crystal & symmetry & system & functional & result & experiment \\
\hline
Ti2VNi12Al & P-6m2 & - & r2SCAN & bulk modulus B 218 GPa & - \\
Sr4Al6O12S & I-43m & - & PBEsol, at the ground state's structure & Ce(III) 5d level depth below EC (est.) 0.04 eV & - \\
BaCaO2 & R-3m & - & HSE06 & computed min. direct gap 3.99 eV & - \\
CsAsBr4 & C2/m & - & r²SCAN+rVV10 & atomic volume 35.2 Å3/atom & - \\
Ca2CrWO6 & P-1 & - & r²SCAN+U & magnetic moment per atom 0.00 μ_B/atom & - \\
filled skutterudite PrRu4Sb12 & - & - & r2SCAN & atomic volume 23.9 Å3/atom & - \\
Ni7Pd & Fm-3m & - & r2SCAN & modulus of elasticity in shear 94 GPa; Young's modulus E 243 GPa & - \\
Ba24Sc23O56(AsO4) & Pm & - & HSE06 & computed Eg^SOC 3.28 eV & - \\
Zr10Ga3Sb3(10-12) slab & P-62m & - & r2SCAN & workfunction 3.91 eV & - \\
FeV16Si7O56 & P-1 & - & HSE06 & computed VBM–CBM gap 1.78 eV & - \\
NbNi & R-3m & - & r2SCAN & bulk modulus B 208 GPa & - \\
FeCo7(1 1 1) slab & Fm-3m & - & r2SCAN & surface energy σ 2.49 J/m² & - \\
CuInTe2 & I-42d & - & HSE06 & computed min. direct gap 1.02 eV; computed Eg^SOC 0.77 eV & band gap = 0.95 eV, band gap = 1.06 eV \\
Cu2ZnSiTe2S2 & Fmm2 & - & r²SCAN+rVV10 & density 5.16 g/cc; ΔE vs. competing phases 78 meV/atom; E_coh per atom 3.61 eV per atom & - \\
K2TiTeS2 & Cmcm & - & r²SCAN+rVV10 & density 3.12 g/cc; ΔE vs. competing phases -22 meV/atom; E_coh per atom 4.04 eV per atom & - \\
antiperovskite Y3TlC & Pm-3m & - & r²SCAN+rVV10 & formation energy -0.66 eV per atom & - \\
LiPtGa2 & Fm-3m & - & r2SCAN & density 9.98 g/cc; ΔE vs. competing phases 14 meV/atom; E_coh per atom 3.89 eV per atom; D(EF) 0.21 per eV per atom & - \\
ErAuAl4Si2 & R-3m & - & r2SCAN & formation energy -0.44 eV per atom & - \\
Mg4Al3Cr4SbS16 & P2/m & - & HSE06 & formation energy -1.17 eV per atom & - \\
Ag3Sn2Si3P6 & I-43m & - & r2SCAN & ε_elec from r2SCAN 21.48 & - \\
Tl4SiS4 & Cc & - & HSE06 & computed VBM–CBM gap 2.44 eV & Tl4SiS4 (phase not stated): band gap = 2.2 eV \\
V3GeC2 & P63/mmc & - & r2SCAN & computed VBM–CBM gap 0.00 eV & - \\
In8As7P & F-43m & - & HSE06 & computed VBM–CBM gap 0.46 eV & - \\
AlNbO4 & I41md & - & HSE06 & magnetic moment per atom 0.00 μ_B/atom & - \\
Au2TlBi2 & C2/m & - & r²SCAN+rVV10 & modulus of elasticity in shear 17 GPa; Young's modulus E 47 GPa & - \\
BeCdSn2As4 & I-4 & - & r2SCAN & formation energy -0.20 eV per atom & - \\
Ba2V2O7 & P-1 & antimony replacing oxygen (Sb(O)) & r²SCAN, against HSE06's band edges & defect-related photoluminescence (PL) peak energy 2.73 eV; defect capture barrier Eb (classical) 2.51 eV & - \\
Ba2MgTeO6 & Fm-3m & - & a hybrid's calculation of manganese's light (HSE06 ΔSCF on r²SCAN+U's structure, scaled to measurement) & emission energy Eem of Mn²⁺ 2.253 eV & - \\
La4Re6O19 & I23 & - & r2SCAN & maximum on-site magnetic moment 0.37 μB; saturation magnetisation μ_0M_s 0.00 T; magnitude of the spin polarisation of the Fermi-level density of states 0.00 %; magnetic energy difference ΔE = E_other − EFM (lowest-energy other order) -6 meV per magnetic atom & - \\
TbNi2B2C & I4/mmm & - & r2SCAN & density 7.96 g/cc; ΔE vs. competing phases -29 meV/atom; D(EF) 0.51 per eV per atom & - \\
SrCaZn2As3 & C2/m & - & r2SCAN & density 5.03 g/cc; ΔE vs. competing phases 3 meV/atom; E_coh per atom 3.16 eV per atom & - \\
Ba5Ru2O10 & P63/mmc & - & r2SCAN & density 6.31 g/cc; ΔE vs. competing phases 9 meV/atom; E_coh per atom 5.36 eV per atom & - \\